Calculated properties

zinc-blende AlAs (F-43m) by GW (G0W0@PBE) -> computed Eg 2.07 eV [lab value: band gap 2.16 eV]
Sc₃BPb (Pm-3m) by r²SCAN -> computed Eg 0.00 eV
GeSi2 (Imm2), -0.8% biaxial strain in the (001) plane by PBEsol -> lattice parameter a 3.866 Å, unit-cell parameter b 11.58 Å, c-axis length 5.531 Å, mass density 3.456 g/cc, mean NN distance 2.360 Å, smallest first-neighbour distance of silicon 2.343 Å
Ir3Al (Pm-3m) by PBEsol (remark: without LO-TO splitting) -> top zone-centre optical mode 272 cm⁻¹
Ni₂Cu₃ (C2/m), (100) in-plane biaxial strain of -0.75% by PBEsol -> lattice parameter a 8.263 Å, unit-cell parameter b 2.466 Å, c-axis length 6.048 Å, mass density 9.471 g/cc, mean NN distance 2.443 Å, smallest first-neighbour distance of nickel 2.429 Å
PdMn2 (P-3m1) by LDA (remark: not the ground state) -> net magnetic moment μ 2.38 Bohr magnetons per atom
zinc aluminate spinel (Fd-3m) by HSE06 -> computed Eg 5.68 eV
FeCd₁₃ (C2/m), under uniaxial strain of +3% in the [010] direction, other dimensions fixed by PET-OMat-S (machine-learned potential) -> E_strain 3.022 meV/atom, uniaxial tensile stress (negative in compression) 1.450 GPa
InScO₃ (R3c) by MACE-MPA-0 (machine-learned potential) -> mean atomic volume 12.6 Å3/atom
Rb2Sn2Cl3I3 (Pmmm), at 2 GPa by PBEsol -> mean atomic volume 36.8 Å3/atom
cubic perovskite caesium lead fluoride by SevenNet-l3i5 (machine-learned potential) -> mean atomic volume 23.5 Å3/atom [lab value: volume 21.77 Å³/atom (diffraction)]
ordered ScIn₀.₅Ga₀.₅O₃ (P-3m1), (0001) in-plane biaxial strain of -2% by PBEsol -> lattice parameter a 3.300 Å, c-axis length 12.56 Å, mass density 5.192 g/cc, mean NN distance 2.043 Å, smallest first-neighbour distance of gallium 2.118 Å, longest center-to-vertex distance in the Ga coordination polyhedron 2.118 Å
Li₂AgHF₂ (P-3m1), (0001) in-plane biaxial strain of -1.5% by PBEsol -> lattice strain perpendicular to the (0001) planes 0.750 %
K2SbNbO6 (Pmm2), -2% biaxial strain in the (100) plane by RPBE -> CBM effective mass 0.25 mₑ
Ca₂MgNiO₆ (P4/mmm) by PET-OMat-S (machine-learned potential) -> stiffness matrix element C44 3.06 GPa
ScInSe₃ (I-4m2), (001) in-plane biaxial strain of -3% by PET-OMAD-S (machine-learned potential) -> mean atomic volume 24.6 Å3/atom
Ge₂Hf₃C₃Sn₂ (R3m) by optB88-vdW (remark: doubtful: it includes the strain energy of another functional's geometry) -> formation enthalpy 0.12 eV atom⁻¹
marcasite iron ditelluride, uniaxial strain ∥ [010]: +1% by PBE -> longest center-to-vertex distance in the Te coordination polyhedron 2.575 Å, average transverse strain -0.147 %
cubic dirubidium hexafluoromanganate, (111) in-plane biaxial strain of +1.6% by PET-OMat-S+D3(BJ) (machine-learned potential) -> E_strain 0.766 meV/atom, avg. in-plane stress (+ = tension) 0.431 GPa
ordered InGa₀.₅Al₀.₅S₃ (R3) by RPBE -> hole effective mass (harmonic mean over directions) 0.709 mₑ
Heusler TiCo₂Sn (Fm-3m), under 4.5 GPa by LAK -> net magnetic moment μ 0.50 Bohr magnetons per atom [lab value: TiCo2Sn (Fm-3m) at ambient pressure: saturation moment per atom 0.49 μB]
Pb₃STe₂ (I4/mmm), uniaxial strain ∥ [001]: -1.2% by PET-MAD-S 1.6 (machine-learned potential) -> mean atomic volume 32.1 Å3/atom
BiInSb4Te9, sheet, -0.8% biaxial strain in its plane by PBE -> computed smallest direct gap 0.827 eV
Ba₂NbTiO₆ (P4/mmm), strained +4.5% in shear between [100] and [001] by PET-OMat-S (machine-learned potential) -> E_strain 8.169 meV/atom, shear component of the stress tensor 4.257 GPa
cubic niobium(III) nitride, under 3 GPa by PBEsol (remark: without LO-TO splitting) -> top zone-centre optical mode 419 cm⁻¹
PdHg₂Zn (Pmm2), (001) in-plane biaxial strain of +3% by PBEsol (remark: doubtful) -> E_strain 5.516 meV/atom
TiMo₂ReS₈ (Imm2), uniaxial strain ∥ [100]: +1% by vdW-DF-C09 -> electronic DOS in a window of about ±0.4 eV centered on the Fermi energy 0.187 states/eV per atom, E_strain 1.060 meV/atom, uniaxial tensile stress (negative in compression) 1.972 GPa
Zr₃GeO₈ (Pmmm) by PBE (remark: doubtful) -> average electronic part of the relative permittivity 5.183, zero-frequency electronic refractive index (directional average) 2.277
Sb2Te3, sheet by PW91 -> valence band maximum below the vacuum level 5.09 eV
Hf₅TiN₆ (P4/mmm) by PBEsol -> electronic DOS in a window of about ±0.4 eV centered on the Fermi energy 0.331 states/eV per atom
rock-salt hafnium(IV) carbide by LDA -> Voigt-Reuss-Hill Poisson ratio ν_VRH 0.201, speed of sound (longitudinal, polycrystalline) 6.396 km/s, aggregate shear-wave velocity VS 3.913 km/s, Debye temperature derived from elastic moduli 562.2 K [lab value: Poisson's ratio 0.18 (cubic), Debye temperature 549 K (NaCl type, calorimetric)]
GeFe₂O₄ (Fd-3m), (111) in-plane biaxial strain of +1.5% by PET-OMat-S (machine-learned potential) -> mean atomic volume 11.2 Å3/atom [lab value: unstrained GeFe2O4 (Fd-3m): volume 10.63 Å³/atom (diffraction)]